compound	symmetry	system	theory	remark	theoretical energy gap [eV]	lab value
ordered BaSe0.25Te0.75	Pmmm	under 6 GPa pressure	r²SCAN	-	1.72	-
hafnium tin oxide HfSnO4	Cmmm	+1% biaxial strain parallel to (001), zero out-of-plane strain	r²SCAN	-	2.90	-
RbBaBO3	C2/m	-	GGA-PBEsol	-	3.37	-
AgInTe2 (silver indium ditelluride)	R3m	-	HSE03	-	0.00	AgInTe2 (I-42d): band gap 1.0 eV (bulk)
scandium vanadium nitride ScV2N3	Immm	at the lattice parameters of ScTi2N3	HSE	-	0.00	-
thortveitite (scandium pyrosilicate)	C2/m	-	HSE03	-	6.10	-
intermetallic RuCo8	I4/mmm	-	HSE	doubtful: the cell isn't fully relaxed	0.00	-
lutetium osmium aluminum boride LuOs2Al2B	P4/mmm	-	TM	-	0.00	-
zinc nickel oxide Zn5NiO6	C2/m	strained +4.5% in shear between [100] and [010]	WC	-	0.50	-
intermetallic CuAg2	Fmmm	-	HSE	-	0.00	-
Ga2S3	R-3c	-	EV93	-	1.01	Ga2S3 (monoclinic, Cc): band gap 3.05 eV (single crystal, 300 K, thermoreflectance)
TeO2	C2	at 1.5 GPa	LDA	-	2.57	TeO2 (α, P41212) at ambient pressure: optical gap 3.75 eV
MoAg3	Pmmm	-	HSE	-	0.00	-
TiPd7	I4/mmm	+2.4% biaxial strain in the (100) plane, other dimensions held	HSE	-	0.00	-
CdGaPSe	R3m	-	HISS	-	2.01	-
rock-salt BaO	Fm-3m	-	GW (G0W0@HSE06)	-	3.75	band gap 3.98 eV (NaCl structure, 2 K, direct, at X)
MgZn2WN4	I-42m	-	GGA-PBEsol	-	2.24	-
intermetallic YZrCu2Ga2	P-6m2	-	optB88-vdW	-	0.00	-
V2Co2SiGe	P-4m2	-	HSE	-	1.52	-
AlPTeSe3	P1	-	LDA	-	0.80	-
zinc lead phosphide ZnPbP2	I-42d	(001) in-plane biaxial strain of +3%	r²SCAN+rVV10	-	0.00	-
gallium scandium aluminum nitride Ga2Sc2AlN5	R3m	-	evGW0@r²SCAN	-	1.91	-
CoInSn4	P4/mmm	on the lattice of CoAuSn4	HSEsol	-	0.00	-
ZrSi2C3	I-4m2	-	HSE	-	1.07	-